{"formula": "trigonal AlGa₂As₃", "sg": "#156", "xc": "LDA", "lowest optical-branch frequency at the BZ center (negative for an imaginary mode) [1/cm]": 55.76}
{"formula": "rhombohedral SnCaF₆", "sg": "#148", "xc": "GGA-PBE", "remark": "doubtful", "lowest optical-branch frequency at the BZ center (negative for an imaginary mode) [1/cm]": 46.11}
{"formula": "hexagonal Ru₃LaSi₂", "sg": "#191", "case": "pressure: 12 GPa", "xc": "GGA-PBEsol", "lowest optical-branch frequency at the BZ center (negative for an imaginary mode) [1/cm]": -57.17}
{"formula": "Au5Pd3Sn8", "sg": "P-3m1", "xc": "PET-OMat-S (machine-learned potential)", "lowest optical-branch frequency at the BZ center (negative for an imaginary mode) [1/cm]": 22.68}
{"formula": "orthorhombic Zn₂Hg₂SnS₅", "sg": "#44", "xc": "MACE-MPA-0 (machine-learned potential)", "lowest optical-branch frequency at the BZ center (negative for an imaginary mode) [1/cm]": 27.93}
{"formula": "trigonal ZnSiN₂ (zinc silicon nitride)", "sg": "#156", "xc": "PET-MAD-S 1.6 (machine-learned potential)", "lowest optical-branch frequency at the BZ center (negative for an imaginary mode) [1/cm]": 180.0}
{"formula": "GaB5N5P", "sg": "Cm", "xc": "PET-MAD-S 1.6+D3(BJ) (machine-learned potential)", "lowest optical-branch frequency at the BZ center (negative for an imaginary mode) [1/cm]": 28.74}
{"formula": "BiSbO4", "sg": "Cmmm", "xc": "GGA-PBE", "lowest optical-branch frequency at the BZ center (negative for an imaginary mode) [1/cm]": 73.80, "mean clamped-ion dielectric constant": 6.442}
{"formula": "tetragonal WSiO₄", "sg": "#119", "xc": "GGA-PBEsol", "lowest optical-branch frequency at the BZ center (negative for an imaginary mode) [1/cm]": 209.7}
{"formula": "orthorhombic Ga₂InAs₃", "sg": "#44", "case": "under biaxial strain of +1% in the (010) plane", "xc": "GGA-PBEsol", "lowest optical-branch frequency at the BZ center (negative for an imaginary mode) [1/cm]": 58.51}
{"formula": "cubic AlAgCo", "sg": "#216", "xc": "EAM (force field)", "remark": "not the ground state", "lowest optical-branch frequency at the BZ center (negative for an imaginary mode) [1/cm]": 175.4}
{"formula": "Cd2Mg6S7Se", "sg": "Cm", "xc": "PET-OMAD-S (machine-learned potential)", "lowest optical-branch frequency at the BZ center (negative for an imaginary mode) [1/cm]": 40.87}
{"formula": "CdCl₂ (cadmium dichloride)", "case": "freestanding sheet, isotropic in-plane strain of +0.8%", "xc": "LDA", "lowest optical-branch frequency at the BZ center (negative for an imaginary mode) [1/cm]": 132.0}
{"formula": "cubic SnPdCu₂", "sg": "#225", "xc": "PET-OMat-S (machine-learned potential)", "lowest optical-branch frequency at the BZ center (negative for an imaginary mode) [1/cm]": 116.1}
{"formula": "rock salt lithium chloride", "sg": "#225", "case": "under biaxial strain of -2% in the (001) plane", "xc": "PBE+D3(BJ)", "lowest optical-branch frequency at the BZ center (negative for an imaginary mode) [1/cm]": 182.3}
{"formula": "tetragonal BeLiP", "sg": "#129", "case": "under biaxial strain of +0.5% in the (001) plane", "xc": "GGA-PBE", "lowest optical-branch frequency at the BZ center (negative for an imaginary mode) [1/cm]": 191.2, "mean clamped-ion dielectric constant": 8.281, "long-wavelength refractive index n∞ averaged over polarisation directions": 2.878}
{"formula": "Nb4BPTe2", "sg": "P-3m1", "xc": "SevenNet-l3i5 (machine-learned potential)", "lowest optical-branch frequency at the BZ center (negative for an imaginary mode) [1/cm]": 54.54}
{"formula": "InGa3Se2S2", "sg": "P3m1", "xc": "optB88-vdW", "lowest optical-branch frequency at the BZ center (negative for an imaginary mode) [1/cm]": 16.35}
{"formula": "hcp titanium", "case": "under biaxial strain of +0.8% in the (0001) plane", "xc": "GFN1-xTB (tight binding)", "lowest optical-branch frequency at the BZ center (negative for an imaginary mode) [1/cm]": 153.2}
{"formula": "orthorhombic InAlSc₃YP₆", "sg": "#25", "xc": "SevenNet-l3i5 (machine-learned potential)", "lowest optical-branch frequency at the BZ center (negative for an imaginary mode) [1/cm]": -141.1}
{"formula": "quartz-type germanium(IV) oxide", "case": "+1.5% uniaxial strain parallel to [11̄00]", "lab value": "unstrained GeO2 (P42/mnm): electronic permittivity = 4.1 (in the basal plane); unstrained GeO2 (quartz, P3121): refractive index = 1.735", "xc": "GGA-PBEsol", "lowest optical-branch frequency at the BZ center (negative for an imaginary mode) [1/cm]": 111.3, "mean clamped-ion dielectric constant": 3.162, "long-wavelength refractive index n∞ averaged over polarisation directions": 1.778}
{"formula": "monoclinic Al₂Ga₂GeO₈", "sg": "#12", "xc": "MACE-MPA-0+D3(BJ) (machine-learned potential)", "lowest optical-branch frequency at the BZ center (negative for an imaginary mode) [1/cm]": 111.4}
{"formula": "tetragonal InSc₂YN₄", "sg": "#139", "xc": "MACE-MPA-0 (machine-learned potential)", "lowest optical-branch frequency at the BZ center (negative for an imaginary mode) [1/cm]": 150.6}
{"formula": "cubic PbFe₃", "sg": "#225", "xc": "GGA-PBE", "lowest optical-branch frequency at the BZ center (negative for an imaginary mode) [1/cm]": 145.0}